Q: What does HSE06 hybrid DFT give for AgSnCl$_3$ (R-3, #148)?
A: The average volume per atom is 29 Å^3/atom.

Task: estimate the HSE06 hybrid DFT result for NaLiO2 (P63/mmc).
Answer: average volume per atom 10 Å^3/atom

Q: What does HISS give for TaMoRh$_8$ (Cmmm, #65)?
A: The average volume per atom is 14 Å^3/atom.

Q: What does HSE06 hybrid DFT give for PbCd3Se2Te2 (Pmm2)?
A: The average volume per atom is 35 Å^3/atom.

Task: estimate the WC result for ordered Nb$_3$In$_{0.5}$Ga$_{0.5}$ (Pm-3, #200).
Answer: average volume per atom 18 Å^3/atom

Task: estimate the PET-MAD-S 1.6 (machine-learned potential) result for BaCu$_2$Sb$_2$ (P4/nmm, #129).
Answer: average volume per atom 23 Å^3/atom

Q: What does MACE-MPA-0 (machine-learned potential) give for Pd$_3$Cu$_7$ (C2/m, #12)?
A: The average volume per atom is 13 Å^3/atom.

Q: What does DFT (PBEsol) give for Sc5SbSe4 (Immm)?
A: The average volume per atom is 21 Å^3/atom.

Task: estimate the r2SCAN meta-GGA result for GdSn2 (Cmcm).
Answer: average volume per atom 27 Å^3/atom

Task: estimate the r2SCAN meta-GGA result for YbZnSn (P6$_3$mc, #186).
Answer: average volume per atom 23 Å^3/atom
When YbZnSn (P63mc) is measured, the volume is 23.32 Å³/atom (diffraction).

Task: estimate the PET-OMat-S+D3(BJ) (machine-learned potential) result for MgHgZn$_2$TeSe$_3$ (Cm, #8).
Answer: average volume per atom 26 Å^3/atom

Q: What does SevenNet-l3i5 (machine-learned potential) give for Cd$_4$Sn$_4$Se$_5$STe$_2$ (I4mm, #107)?
A: The average volume per atom is 27 Å^3/atom.

Q: What does PET-OMat-S (machine-learned potential) give for Ba5ZnCd5 (Amm2)?
A: The average volume per atom is 37 Å^3/atom.

Q: What does HSE06 hybrid DFT give for Al4Se5S (Cm)?
A: The average volume per atom is 25 Å^3/atom.

Task: estimate the HSE06 hybrid DFT result for Al2AsSb (Fdd2).
Answer: average volume per atom 26 Å^3/atom

Task: estimate the r2SCAN meta-GGA result for Zn$_4$CdIn$_3$Ga$_4$ (I4mm, #107).
Answer: average volume per atom 19 Å^3/atom

Task: estimate the DFT (PBEsol) result for TaIr$_2$Ga (I4/mmm, #139).
Answer: average volume per atom 15 Å^3/atom

Q: What does HSE06 hybrid DFT give for LiAgLu2Te4 (P2/m)?
A: The average volume per atom is 28 Å^3/atom.

Q: What does rVV10 give for HfZrVTe$_4$Se$_2$ (P1, #1)?
A: The average volume per atom is 28 Å^3/atom.

Task: estimate the r2SCAN meta-GGA result for TaMo (I4/mmm, #139).
Answer: average volume per atom 17 Å^3/atom

Task: estimate the r2SCAN meta-GGA result for YCuW2O8 (P-1, #2).
Answer: average volume per atom 13 Å^3/atom
As measured, YCuW2O8 (P1) has a volume of 12.59 Å³/atom (diffraction).

Task: estimate the PET-OMAD-S (machine-learned potential) result for Mo$_4$GaGeC$_2$ (P-6m2, #187).
Answer: average volume per atom 13 Å^3/atom

Q: What does r2SCAN meta-GGA give for Cu$_2$Zn$_3$ (Fdd2, #43)?
A: The average volume per atom is 13 Å^3/atom.

Q: What does DFT-LDA give for ordered Al$_{0.75}$Ga$_{0.25}$Sb (P-43m, #215)?
A: The average volume per atom is 28 Å^3/atom.